Calculated properties

PBEsol run on tetragonal Al5Ni3Pt2 (space group P4/mmm), neutral Ni vacancy defect (Vac_Ni) (14-fold site), 40-atom cell, from the pure elements finished: E_f = 1.15 eV
HSE06 run on monoclinic Hg4BeTe5(010) slab (space group Cm), 8.9 Å film finished: average nearest-neighbor distance = 2.633 angstrom, vertical distance between the film's topmost and bottommost nuclei = 7.435 angstrom, separation of the closest pair of atoms = 2.385 angstrom
r2SCAN run on hexagonal Al2Ag3Sc (space group P63/mmc), Ta-for-Sc substitution (Ta_Sc), 1 in 6 finished: lattice parameter along the a axis = 4.495 angstrom, c = 11.93 angstrom, average distance from the dopant site to its 14 nearest neighbors = 2.993 angstrom, relative variation of the volume per atom = -0.901 %
r2SCAN run on tetragonal Ga8RuZr2 (space group P4/mmm) finished: electronic density of states near the Fermi level (within about 0.4 eV) = 0.354 states/eV per atom
PBEsol run on monoclinic Hf5MgN6(010) slab (space group C2/m), 9.5 Å film finished: electronic density of states near the Fermi level (within about 0.2 eV) = 0.392 states/eV per atom
HSE06 run on LiSr3Ru2O9 (space group P-3), neutral H interstitial, 45-atom cell (remark: doubtful: the cells may be in different spin or electronic states, so their differences needn't come from the stated change) finished: electronic density of states near the Fermi level (within about 0.4 eV) = 0.254 states/eV per atom
PBEsol run on modified-fluorite ruthenium dioxide, Cr-for-Ru substitution (Cr_Ru), 1 in 8 finished: electronic density of states near the Fermi level (within about 0.4 eV) = 0.566 states/eV per atom, near-E_F spin polarization = -2.42 %, total spin magnetic moment of the cell = 1.704 μ_B, largest single-site spin moment (m_max) = 1.830 μ_B
TASK run on SnFr2I4, (100) thin film, about 9 Å thick (on the ordered crystal's own axes) finished: EA = 2.80 eV
PBEsol run on orthorhombic Ga4Ni3RhY2 (space group C222) finished: electronic density of states near the Fermi level (within about 0.4 eV) = 0.611 states/eV per atom
HSE06 run on PbAt2 (space group R-3m) finished: calculated direct band gap = 2.156 eV, hole effective mass (harmonic mean over directions) = 0.554 mₑ
r2SCAN run on tetragonal Al2CuPt3(110) slab (space group P4/mmm), 8.0 Å film finished: average nearest-neighbor distance = 2.530 angstrom, vertical distance between the film's topmost and bottommost nuclei = 6.458 angstrom, separation of the closest pair of atoms = 2.424 angstrom
BEEF-vdW run on orthorhombic Ga2InAs3 (space group C2221) (remark: doubtful: it includes the strain energy of another functional's geometry) finished: ΔH_f = -0.28 eV per atom
r2SCAN run on orthorhombic Al2CuPtRu2 (space group Cmmm), neutral Al on the Cu site (Al_Cu), 24-atom cell finished: mean outward NN displacement Δr around the defect = 0.003 angstrom, maximum change in position of a host atom = 0.014 angstrom
GFN1-xTB (tight binding) run on SnGe11 (space group Pmm2), neutral Ge interstitial, 24-atom cell finished: electronic density of states near the Fermi level (within about 0.4 eV) = 0.278 states/eV per atom
PBEsol run on hexagonal Y5Ge3O (space group P63/mcm), Sc-for-Y substitution (Sc_Y) (8-fold site), 1 in 20 finished: electronic density of states near the Fermi level (within about 0.4 eV) = 0.418 states/eV per atom
vdW-DF3-opt2 run on hexagonal Y8Te (space group P-62m), Bi-for-Y substitution (Bi_Y) (12-fold site), 1 in 24 finished: electronic density of states near the Fermi level (within about 0.4 eV) = 1.205 states/eV per atom
r2SCAN run on omega-phase titanium, substitutional Al dopant (Al_Ti) (14-fold site), 1 in 36 finished: electronic density of states near the Fermi level (within about 0.4 eV) = 0.989 states/eV per atom
r2SCAN run on orthorhombic CoFe4(001) slab (space group Fmmm), 9.9 Å film finished: calculated band-gap energy = 0.00 eV
v2-sregTM run on rhombohedral VZr3S8 (space group R-3m), atomically thin sheet, 2 layers finished: electronic density of states near the Fermi level (within about 0.2 eV) = 0.297 states/eV per atom, near-E_F spin polarization = 99.41 %, largest single-site spin moment (m_max) = 1.062 μ_B
PBEsol run on monoclinic ZrMg2O4(010) slab (space group C2/m), 8.3 Å film finished: EA = 2.57 eV
r2SCAN run on tetragonal Ni4Rh(001) slab (space group I4/mmm), 8.7 Å film finished: net magnetic moment μ = 0.80 μ_B/atom
PBEsol run on hexagonal Cu3AgCo3 (space group P63mc), Mn-for-Cu substitution (Mn_Cu) (site 1 of 3), 5.56% Mn finished: lattice parameter along the a axis = 2.555 angstrom, c = 29.33 angstrom, average distance from the dopant site to its 12 nearest neighbors = 2.545 angstrom, relative variation of the volume per atom = 0.336 %
HSE06 run on monoclinic Cd4CaSr3P6 (space group Cm) finished: mixing energy relative to Sr2Cd2P3 and Ca2Cd2P3 in the C2/m structure = 8.612 meV per atom
HSE06 run on monoclinic HfPbK2Se4 (space group P2/m), Ta-for-Hf substitution (Ta_Hf), 1 in 4 finished: calculated widest band gap in the vicinity of the Fermi level = 1.296 eV, calculated ε(lowest unoccupied) − ε(highest occupied) = 1.296 eV, total spin magnetic moment of the cell = 1 μ_B, largest single-site spin moment (m_max) = 0.638 μ_B
HISS+SOC run on In3Ga2P2Sb3 (space group R3m), (11-20) surface, 6.5 Å film finished: calculated band-gap energy = 0.92 eV
LDA run on Ti2Te2P (space group R-3m), sheet, 1 layer finished: calculated band-gap energy = 0.00 eV [experiment: bulk Ti2Te2P (rhombohedral tetradymite type, R-3m): band gap 0 eV (metallic, no gap)]
BEEF-vdW run on tetragonal PdFr2F4 (space group P4/mmm), Al-for-Pd substitution (Al_Pd), 1 in 4 (remark: doubtful: a missing or small moment may come from starting with too little spin, or none) finished: calculated widest band gap in the vicinity of the Fermi level = 1.704 eV
HSE06 run on Hf5TaRu6 (space group Immm), (001) surface, 6.8 Å film finished: electron work function = 4.35 eV
PBEsol run on L12 Co3Ta (space group Pm-3m), Zr-for-Co substitution (Zr_Co), 1 in 24 finished: substitutional energy = 1.66 eV
RS-DDH run on tetragonal HgCuAgSiS4 (space group I-4), Se-for-S substitution (Se_S), 1 in 16 finished: calculated widest band gap in the vicinity of the Fermi level = 1.262 eV, calculated ε(lowest unoccupied) − ε(highest occupied) = 1.262 eV
HSE06 run on monoclinic Ni5Pd3PtFe3 (space group Pm), neutral Fe on the Pd site (Fe_Pd) (next to 4 Fe, 3 Ni, 3 Pd and 2 Pt), 24-atom cell finished: electronic density of states near the Fermi level (within about 0.4 eV) = 0.249 states/eV per atom, near-E_F spin polarization = -26.18 %, total spin magnetic moment of the cell = 34.79 μ_B, largest single-site spin moment (m_max) = 3.615 μ_B
r2SCAN run on monoclinic AlRu2Sc8 (space group Cm), Y-for-Sc substitution (Y_Sc) (5-fold site), 1 in 24 (remark: doubtful: the average over energy may be far from the value at the Fermi level itself, and can even change the other way) finished: electronic density of states near the Fermi level (within about 0.4 eV) = 0.750 states/eV per atom